BeO (Pm-3n), N_O, site fraction 1/24 / DFT (r2SCAN) / lattice parameter a 4.648 Å / average bond length at the dopant site (4 nearest neighbors) 1.672 Å / atomic volume change ΔΩ/Ω_0 0.394 %
PdAg2 (I4/mmm), (001) surface, 5.9 Å film / hybrid DFT (HSE06) / calculated band gap 0.0 eV
HfZr2 (P6/mmm), neutral Zr_Hf, Zr-rich environment, 36 atoms per supercell / hybrid DFT (HSE06) (remark: doubtful: it includes the strain energy of another functional's geometry) / ΔE_f 0.0 eV
Rb2TeCl2Br4 (I4/m), (101)-oriented surface, thickness t = 18.3 Å / DFT (r2SCAN) / average nearest-neighbor distance ⟨d_NN⟩ 2.818 Å / extent of the slab's atomic coordinates along the surface normal 15.79 Å / shortest nearest-neighbor distance 2.552 Å
Au4In2SnSb (I4/mmm), Bi_Sn, site fraction 1/4 / DFT (r2SCAN) / D(E) averaged from about 0.4 eV below to about 0.4 eV above E_F 0.399 states/eV per atom
B2 ScIr, neutral V_Ir, cell size N_atoms = 32 / DFT-PBEsol (remark: doubtful: the moment doesn't fit the electron count, so bands are partly filled on this k-mesh) / net magnetic moment of the simulation cell (spin only) 0.865 μB / highest spin magnetic moment among all atomic sites 0.030 μB
In3Ga5Se4S4 (P1), neutral V_Se (site 1 of 4), vs. pure elements, 32 atoms/cell / rMS-RPBEl (remark: doubtful: it includes the strain energy of another functional's geometry) / ΔE_f 1.6 eV
PdSe (P42/mmc) / DFT (r2SCAN) / volume per atom 22 Å³/atom [experiment: PdSe (P42/mbc): volume = 19.50 Å³/atom (153 K, diffraction)]
Pd3Cu13 (Amm2), neutral Pd_Cu (site 3 of 7), cell size N_atoms = 32 / DFT (r2SCAN) / D(E) averaged from about 0.4 eV below to about 0.4 eV above E_F 0.307 states/eV per atom
H4NBr phase III, two-dimensional crystal, thickness 1 layer / HSE06+D3 / z_max − z_min of the atomic positions 2.993 Å / lattice parameter a 5.957 Å
Ca2Zn3GaGe4 (C222), Bi substituting for Ge (site 1 of 3), 1 in 12 / DFT (LDA) / D(E) averaged from about 0.4 eV below to about 0.4 eV above E_F 0.247 states/eV per atom
LaNi4Si (Cmmm) / HISS / D(E) averaged from about 0.4 eV below to about 0.4 eV above E_F 0.371 states/eV per atom